Calculated properties

WMoSe4, sheet, +0.8% biaxial strain in its plane | PET-OMat-S (machine-learned potential) | total energy per atom referenced to zero strain: 1.614 meV/atom | mean in-plane stress (σ_xx + σ_yy)/2 (negative in compression): 1.001 N/m
Sn3SeTe2 (space group P-3m1, trigonal) | PBEsol | average volume per atom: 29.4 Å3/atom
ordered W0.25Mo0.75Se2 (space group Imm2, orthorhombic) | PBE+D3(BJ) | formation energy from the elements: -0.65 eV atom⁻¹
GeSiO4 (space group Cmmm), +0.8% biaxial strain in the (001) plane | PBEsol | total energy per atom referenced to zero strain: 1.269 meV/atom | half-trace of the in-plane stress tensor (compression negative): 3.384 GPa
NbHf2 (space group P-3m1, trigonal), 4 GPa | MACE-MPA-0 (machine-learned potential) | average volume per atom: 20.5 Å3/atom
molybdenum diboride (space group P6_3/mmc, hexagonal), +4.5% biaxial strain parallel to (11-20), zero out-of-plane strain | PBE | calculated electronic band gap: 0.00 eV; vs measured: unstrained MoB2 (hexagonal, P6/mmm): band gap 0 eV (metallic, no gap)
ordered TiSi0.5Ge0.5 (space group Pmmm, orthorhombic), uniaxial [100] strain of +0.8% | LDA | density of electronic states g(E) within roughly 0.2 eV on either side of the Fermi level: 0.582 states/eV per atom
PbGeCSi (space group P3m1, trigonal) | PET-OMAD-S (machine-learned potential) | elastic tensor component C44: 38.40 GPa
LaSbTe4 (space group P-6m2, hexagonal) | SevenNet-0 (machine-learned potential) (remark: doubtful: it includes the strain energy of another functional's geometry) | formation energy from the elements: -0.58 eV atom⁻¹
SnAg2Pd (space group Fm-3m, cubic) | PBEsol | density of electronic states g(E) within roughly 0.2 eV on either side of the Fermi level: 0.348 states/eV per atom | average electron speed at the Fermi level: 9.351 10⁵ m/s
Ge4NH4Cl, free-standing 2D crystal | revPBE | calculated lowest direct band-gap energy E_dir: 1.455 eV
Re7Ta3 (space group P3m1, trigonal), 2 GPa | PBEsol | cell parameter a: 2.769 Å | c: 23.29 Å | crystallographic density D_x: 19.83 g/cm³ | mean NN distance: 2.707 Å | minimum first-shell distance around Re: 2.659 Å | distance from rhenium to the furthest atom in its first coordination sphere: 2.924 Å
rock-salt TiC (space group Fm-3m), +2% uniaxial strain along [001] | r2SCAN | average volume per atom: 10.3 Å3/atom; vs measured: unstrained TiC (Fm-3m): volume 10.13 Å³/atom (diffraction)
Al2CuRh (space group P4/mmm, tetragonal) | r2SCAN | density of electronic states g(E) within roughly 0.2 eV on either side of the Fermi level: 0.282 states/eV per atom | average electron speed at the Fermi level: 7.385 10⁵ m/s
SiSn (space group R-3m), +2% biaxial strain in the (11-20) plane | PBEsol | average volume per atom: 27.7 Å3/atom
Mg2PCl (space group R3m, rhombohedral) | PBE | lowest optical phonon frequency at Γ (imaginary shown as negative): 68.79 cm-1
AlScLa2O6 (space group P4/mmm, tetragonal), 8 GPa | PBE | average volume per atom: 11.8 Å3/atom
SnCuCo (space group P6_3/mmc, hexagonal) | MACE-MPA-0 (machine-learned potential) | shear modulus (VRH average): 36.93 GPa | Hill-averaged Young's modulus: 100.7 GPa | elastic tensor component C11: 185.0 GPa | elastic tensor component C12: 130.5 GPa | elastic tensor component C13: 57.32 GPa | elastic tensor component C33: 251.9 GPa
chalcopyrite CuGaSe2 (space group I-42d) | GLLB-SC | calculated electronic band gap: 1.04 eV; vs measured: band gap 1.68 eV (chalcopyrite)
ordered CdSe0.5Te0.5 (space group R3m, rhombohedral), (0001) biaxial strain, ε = -2.4% | PBE | total energy per atom referenced to zero strain: 8.532 meV/atom | half-trace of the in-plane stress tensor (compression negative): -1.766 GPa
silver copper sulfide (space group Cmcm, orthorhombic), (001) biaxial strain, ε = +3% | PBE | total energy per atom referenced to zero strain: 12.66 meV/atom | half-trace of the in-plane stress tensor (compression negative): 3.363 GPa
FeCu3Sb2 (space group P4mm, tetragonal) | r2SCAN (remark: doubtful: it includes the strain energy of another functional's geometry) | formation energy from the elements: 0.12 eV atom⁻¹
MnFe2Ni9 (space group P-3m1), +3% biaxial strain in the (0001) plane | PBE | net magnetization: 1.24 μ_B/atom
NbTaNa2O6 (space group P4/mmm, tetragonal) | HSE06 | calculated electronic band gap: 3.01 eV
HfZr2TiSi4 (space group Pm) | PET-OMat-S (machine-learned potential) | formation energy from the elements: -0.85 eV atom⁻¹
Ni2ThP2 (space group P4/nmm, tetragonal) | PBEsol | bulk modulus: 178 GPa
GaAl3P2As2 (space group Pm), +2.4% uniaxial strain along [001], other dimensions held | HSE06@PBE | calculated lowest direct band-gap energy E_dir: 1.914 eV
Sn3CuAu2 (space group P6_3/mcm, hexagonal), (0001) biaxial strain, ε = +3% | PBEsol | density of electronic states g(E) within roughly 0.4 eV on either side of the Fermi level: 0.376 states/eV per atom | total energy per atom referenced to zero strain: 18.68 meV/atom | half-trace of the in-plane stress tensor (compression negative): 4.593 GPa
NbZrHf2O8 (space group Pmm2, orthorhombic), (001) biaxial strain, ε = +0.75% | SevenNet-l3i5 (machine-learned potential) | average volume per atom: 11.6 Å3/atom
MnP-type iron arsenide | PBEsol (remark: doubtful) | density of electronic states g(E) within roughly 0.2 eV on either side of the Fermi level: 0.341 states/eV per atom
CsCl-type nickel monoaluminide | rev-vdW-DF2 | average volume per atom: 11.9 Å3/atom; vs measured: volume 11.96 Å³/atom (diffraction)
manganese(II) iodide (space group C2/m, monoclinic), uniaxial [010] strain of +2.4% | rev-vdW-DF2 | calculated electronic band gap: 1.20 eV; vs measured: MnI2 (P-3m1): band gap 4.4 eV (film, 1 layer, scanning tunnelling microscopy and spectroscopy)